formula	space group	case	method	volume [Å³ per atom]	lab value
orthorhombic tridymite (silicon dioxide)	C2221, orthorhombic	(100) biaxial strain, ε = +1%	RPBE	15.4	unstrained SiO2 (C2221): volume 15.08 Å³/atom (diffraction)
cubic perovskite lead metastannate	-	under 7.5 GPa	MS2	12.9	PbSnO3 (Fd-3m) at ambient pressure: volume 15.39 Å³/atom (diffraction)
trigonal BaCa2Bi2	P-3m1, trigonal	-	PBE	42.4	-
Nb7Mo	Pm-3	-	PBEsol	17.5	-
triclinic Zn4SiGe3N8	P1, triclinic	+2.4% [010] uniaxial strain	r2SCAN+D3(BJ)	11.7	-
hexagonal MnZn3	P63/mmc, hexagonal	-	PBEsol	13.2	MnZn3 (Pm-3m): volume 14.38 Å³/atom (diffraction)
rhombohedral AlGaMgS4	R3m, rhombohedral	-	PBE	20.9	-
trigonal Cd4SSeTe2	P3m1, trigonal	(0001) biaxial strain, ε = -1.5%	Stillinger-Weber (force field)	29.3	-
monoclinic Ga7BN8	Pm, monoclinic	-	PBEsol	10.5	-
HgZnS2	P3m1	-0.5% biaxial strain in the (10-10) plane	Stillinger-Weber (force field)	22.2	-
cubic cadmium telluride	F-43m, cubic	+2.4% [001] uniaxial strain	PBE+D3(BJ)	35.3	unstrained CdTe (F-43m): volume 34.01 Å³/atom (diffraction)
ZrP2S6	Fdd2	-	revPBE	29.1	-
orthorhombic TiW	Cmmm, orthorhombic	-	PBE	16.2	-
tetragonal SnZrO3	P4mm, tetragonal	-	PBEsol	14.2	-
orthorhombic BaAg2SnS4	I222, orthorhombic	(001) biaxial strain, ε = -0.5%	SevenNet-l3i5 (machine-learned potential)	26.1	unstrained BaAg2SnS4 (I222): volume 24.78 Å³/atom (diffraction)
trigonal GaAlNAs	P3m1, trigonal	-	PBE	17.1	-